Calculated properties

According to GGA-PBE, Tm12Fe2Pb3 (I4/mmm, #139) has a lattice parameter a of 9.554 Å and a lattice constant c of 9.970 Å.

At the GGA-PBEsol level, Mn3Co6Ga2Si (I4/mmm, #139) ((001) plane strained biaxially by -1%) shows a lattice parameter a of 3.917 Å, a lattice constant c of 17.11 Å, a calculated density of 8.677 g/cm^3, an average nearest-neighbor distance ⟨d_NN⟩ of 2.405 Å, a distance from gallium to the closest atom in its first coordination shell of 2.434 Å and a maximum distance from Ga to its first-shell neighbors of 2.452 Å.

According to GGA-PBEsol, NbW2CN2 (Cm, #8) ((001) plane strained biaxially by +1.5%) has a lattice parameter a of 7.680 Å, a lattice parameter b of 2.940 Å, a lattice constant c of 5.729 Å, a calculated density of 13.17 g/cm^3, an average nearest-neighbor distance ⟨d_NN⟩ of 2.172 Å and a distance from tungsten to the closest atom in its first coordination shell of 2.144 Å.

At the GGA-PBE level, Sc3CoC4 (Immm, #71) ((001) plane strained biaxially by +1%) shows a lattice parameter a of 3.461 Å, a lattice parameter b of 4.381 Å, a lattice constant c of 11.89 Å, a calculated density of 4.454 g/cm^3, an average nearest-neighbor distance ⟨d_NN⟩ of 1.875 Å and a distance from cobalt to the closest atom in its first coordination shell of 2.073 Å. In experiments on Sc3CoC4 (high-temperature orthorhombic, Immm), a = 3.395, b = 4.375, c = 11.997 Å (single crystal, 300 K, single-crystal X-ray diffraction, on the paper's own axes).

According to r²SCAN, a sheet of SnPtS2Se2 (+2% uniaxial strain in its plane, at right angles to a shortest lattice vector) has a lattice parameter a of 3.675 Å, a lattice parameter b of 6.495 Å, an average nearest-neighbor distance ⟨d_NN⟩ of 2.483 Å, a vertical distance between the top and bottom atoms of 2.867 Å, a distance from selenium to the closest atom in its first coordination shell of 2.503 Å and a maximum distance from Se to its first-shell neighbors of 2.707 Å.

At the GGA-PBEsol level, HfZr2Nb2N5 (Immm, #71) ((001) plane strained biaxially by +1%) shows a lattice parameter a of 3.179 Å, a lattice parameter b of 4.521 Å, a lattice constant c of 15.72 Å, a calculated density of 9.066 g/cm^3, an average nearest-neighbor distance ⟨d_NN⟩ of 2.218 Å and a distance from niobium to the closest atom in its first coordination shell of 2.195 Å.

At the GGA-PBE level, RhNiCu (I4mm, #107) ((001) plane strained biaxially by +2%) shows a lattice parameter a of 2.702 Å, a lattice constant c of 10.34 Å, a calculated density of 9.900 g/cm^3, an average nearest-neighbor distance ⟨d_NN⟩ of 2.531 Å, a distance from rhodium to the closest atom in its first coordination shell of 2.554 Å and a maximum distance from Rh to its first-shell neighbors of 2.702 Å.

According to GGA-PBEsol, Ti6Ni7Ga16 (Fm-3m, #225) (at a pressure of 3 GPa) has a lattice parameter a of 11.63 Å, a calculated density of 7.657 g/cm^3, an average nearest-neighbor distance ⟨d_NN⟩ of 2.453 Å, a distance from nickel to the closest atom in its first coordination shell of 2.394 Å, a maximum distance from Ni to its first-shell neighbors of 2.535 Å and a relative volume change of -2.063 %.

At the PBE+U level, Zn4V2O9 (P-3c1, #165) shows a lattice parameter a of 5.145 Å and a lattice constant c of 13.86 Å.

According to GGA-PBEsol, Pt4Bi7Sb (R3) (-1.6% biaxial strain in the (0001) plane) has a lattice parameter a of 9.243 Å, a lattice constant c of 11.98 Å, a calculated density of 13.30 g/cm^3, an average nearest-neighbor distance ⟨d_NN⟩ of 2.718 Å, a distance from antimony to the closest atom in its first coordination shell of 2.651 Å and a maximum distance from Sb to its first-shell neighbors of 2.989 Å.

At the LDA level, PtPdSi2 (P21/m, #11) shows a lattice parameter a of 5.532 Å, a lattice parameter b of 3.545 Å, a lattice constant c of 5.939 Å, a calculated density of 10.20 g/cm^3 and an average nearest-neighbor distance ⟨d_NN⟩ of 2.414 Å.

According to GGA-PBEsol, CrVAs2 (P-3m1) has a lattice parameter a of 3.495 Å, a lattice constant c of 5.827 Å, a calculated density of 6.810 g/cm^3 and an average nearest-neighbor distance ⟨d_NN⟩ of 2.479 Å.